Simulation summary

| formula | symmetry | system | method | remark | result | experiment |
|---|---|---|---|---|---|---|
| calcium zirconate | R-3 | - | MS-PBEl | - | atomic volume 14.1 Å3/atom | CaZrO3 (Pm-3m): volume 12.99 Å³/atom (diffraction) |
| B3 beryllium selenide | - | - | DFT (PBEsol) | - | static dielectric constant κ 7.7 | - |
| Zr<sub>2</sub>AlIn | Pmmm | - | HISS | without LO-TO splitting | highest optical phonon frequency at Γ 265 cm-1 | - |
| Cs<sub>2</sub>Ga<sub>2</sub>As<sub>2</sub>O | C2/m | +2.25% shear, axes [100] and [010] | SevenNet-l3i5 (machine-learned potential) | without LO-TO splitting | highest optical phonon frequency at Γ 442 cm-1 | - |